mercury thiogallate [#40], +2.4% biaxial strain in the (001) plane
functional: PBEsol
calculated band gap: 0.56 eV
experiment: unstrained HgGa2S4 (I-4): band gap = 2.84 eV (300 K, same data interpreted as direct gap, unpolarized, optical measurements)

K2ClBr [#99]
functional: rSCAN
calculated band gap: 4.68 eV

YScTa2O8 [P2], +1% biaxial strain in the (001) plane
functional: GW (G0W0@PBE)
remark: doubtful: the k-points may have missed a band edge, or a crossing of bands
calculated band gap: 5.93 eV

Sr2TiPbO6 [#38], at 6 GPa
functional: PBE
calculated band gap: 1.09 eV

hexagonal gallium(II) sulfide, +1.5% uniaxial strain along [1-100], other dimensions held
functional: PBE+D3(BJ)
calculated band gap: 1.49 eV
experiment: unstrained GaS (P63/mmc): band gap = 2.5 eV

Al2PAs [#160]
functional: PBE+D3(BJ)
calculated band gap: 1.38 eV

Zr4HfO10 [Immm], at 12 GPa
functional: optB88-vdW
calculated band gap: 3.52 eV

Ga8P7As [#216]
functional: PBEsol
calculated band gap: 1.25 eV

InGaSe2 [#186], -1% biaxial strain in the (0001) plane
functional: HSE06@PBE
calculated band gap: 1.31 eV

CdZnSSe [#25], +3.6% uniaxial strain along [010], other dimensions held
functional: PBE
calculated band gap: 0.81 eV
experiment: Cd0.5Zn0.5S0.5Se0.5 (wurtzite, P63mc): band gap = 2.45 eV (film, 300 K, optical transmission)

Hf2TiO6 [#164], at 20 GPa
functional: AM05
calculated band gap: 1.98 eV

zirconium silicate [#65]
functional: GW (G0W0@PBE)
calculated band gap: 3.21 eV
experiment: ZrSiO4 (body-centred tetragonal, I41/amd): band gap = 6.5 eV (approximate experimental value)

GeSiO4 [Cmmm], at 4 GPa
functional: HSE06@PBE
calculated band gap: 4.85 eV

RhCuAl [#47]
functional: PBEsol
calculated band gap: 0.00 eV

NaMnVF6 [P42nm], +1% biaxial strain in the (001) plane
functional: r2SCAN
remark: doubtful: the run may have ended in a false, metastable or unconverged electronic or spin state
calculated band gap: 0.00 eV

Cu2Co2AsSb [P4mm]
functional: PBEsol
calculated band gap: 0.00 eV

Cd4Mn2Se3Te3 [#6], -3.6% biaxial strain in the (001) plane
functional: RPBE
remark: doubtful: the gap is so narrow that the bands may be crossed or inverted
calculated band gap: 0.13 eV

KInSe2 [#122], +2% biaxial strain in the (001) plane, other dimensions held
functional: HSE06@PBE
calculated band gap: 1.99 eV
experiment: KInSe2 (C2/c): optical gap = 2.71 eV (at an unstated temperature, from a Tauc plot of absorption, on a film)

ZrMnSn2 [Pmm2], spins ferromagnetic
functional: PBEsol
calculated band gap: 0.00 eV

FeCoNi [#156], -1% uniaxial strain along [0001]
functional: PBEsol
calculated band gap: 0.00 eV

CdZnGa4O8 [#12]
functional: HSE06@PBE
calculated band gap: 2.33 eV

CrFeCuGa [#99], at 16 GPa
functional: PBE
calculated band gap: 0.00 eV

WSTe [#6]
functional: HSE06+D3(BJ)
calculated band gap: 1.15 eV

B3 beryllium sulfide, -1.5% uniaxial strain along [001]
functional: HSE06@PBE
calculated band gap: 3.92 eV
experiment: unstrained BeS (F-43m): band gap = 5.5 eV

MgCdHg2Te4 [Pmm2], +1.5% uniaxial strain along [001]
functional: HSE06@PBE
calculated band gap: 0.95 eV

MnFe2 [Cmmm]
functional: LDA
calculated band gap: 0.00 eV

MoReTe4, nanosheet, +0.8% uniaxial strain along a shortest lattice vector
functional: PBEsol
calculated band gap: 0.00 eV

AlNO4 [#152]
functional: PBEsol
calculated band gap: 5.51 eV

Cu3Ti-type Cu3Sn, +2.4% biaxial strain in the (001) plane, other dimensions held
functional: LDA
calculated band gap: 0.00 eV
experiment: unstrained Cu3Sn (Cmcm): band gap = 0 eV (metallic, no gap)

GaAlNAs [Pmm2], +0.75% uniaxial strain along [100]
functional: LDA
calculated band gap: 0.00 eV

Cu3In2AlO6 [#12], +3% biaxial strain in the (010) plane
functional: PBEsol
calculated band gap: 0.43 eV

Hf2Se3Te [#11]
functional: PBE0
calculated band gap: 0.00 eV